Computed values

r2SCAN run on Be2S3Zn in #9 finished: calculated band gap = 3.55 eV
r2SCANh run on Ba16TiSn7O32 in C2/m finished: calculated band gap = 4.53 eV
HSE06 run on Ba3Ca3Mo2N8 in P212121 finished: calculated band gap = 3.30 eV
HSE06 run on Ag2Cl6Se in #148 finished: calculated band gap = 3.27 eV
r2SCAN run on Ag2In2S5Zn in #122 finished: calculated band gap = 1.06 eV
PBEsol run on As8Ba8CaF8Zn7 in #119 finished: calculated band gap = 0.64 eV
r2SCAN run on NdCoGaH in P4/nmm (remark: 4f levels left out) finished: calculated band gap = 0.00 eV
r2SCANh run on Cu8MoS8Se4Sn3 in #8 finished: calculated band gap = 1.02 eV
HSE06+D3 run on CuPt-ordered AlAs2Ga in #160 finished: calculated band gap = 1.93 eV
r2SCAN run on In6LaNi4 in #121 finished: calculated band gap = 0.00 eV
HSE06 with spin-orbit coupling run on CdO2Sr in #123 finished: calculated band gap = 1.30 eV
HSE06 run on HgS2Zn in #122 finished: calculated band gap = 1.62 eV
HSE06 run on BiGd12O28Ta3 in #12 finished: calculated band gap = 3.69 eV
DD-r2SCANH with spin-orbit coupling run on CaSnO3 in R-3 finished: calculated band gap = 6.17 eV; vs experimental value: band gap = 4.4 eV (powder, optical absorption)
HSE06 run on Ca6OSn2 in #225 finished: calculated band gap = 0.64 eV
HSE06 run on IrSSn in #14 finished: calculated band gap = 1.04 eV
an optimally tuned hybrid with spin-orbit coupling run on Ba2SrMoO6 in P21/c finished: calculated band gap = 4.07 eV
r2SCAN+rVV10 run on HfTe4 in P4/mcc finished: calculated band gap = 0.00 eV
an optimally tuned hybrid with spin-orbit coupling run on N11Si6Y3 in #100 finished: calculated band gap = 4.89 eV
r2SCAN run on AlNb12Sn3 in #47 finished: calculated band gap = 0.00 eV
HSE06 run on CaBi6O4(PO4)4 in P-1 finished: calculated band gap = 4.96 eV
HSE06 run on melilite-type Ba2Ge2MgO7 finished: calculated band gap = 5.53 eV
B3LYP run on Ga31O45(BO3) in R3 finished: calculated band gap = 4.43 eV
r2SCAN0 run on Al16Ba7O32Pt in #1 finished: calculated band gap = 4.25 eV
r2SCAN+rVV10 run on MoN2Zn in #186 finished: calculated band gap = 0.07 eV
HSE06 run on Al15Ga32InO72 in #143 finished: calculated band gap = 5.32 eV
DD-r2SCANH with spin-orbit coupling run on Na7Al2Sb5 in P21/m finished: calculated band gap = 0.93 eV
r2SCAN run on HfTiO4 in Cmmm finished: calculated band gap = 2.54 eV; vs experimental value: HfTiO4 (orthorhombic, Pbcn): optical gap = 3.42 eV (film, as deposited, indirect allowed transition, XPS Hf:Ti 0.48:0.52, optical absorption)
r2SCAN+rVV10 run on Ga2GeSe in I-42d finished: calculated band gap = 0.91 eV
HSE06 run on SSeZn2 in #115 finished: calculated band gap = 2.81 eV
r2SCAN+rVV10 run on Bi4CsK4 in #12 finished: calculated band gap = 0.00 eV
HSE06 run on Ga2HfO5 in #63 finished: calculated band gap = 5.21 eV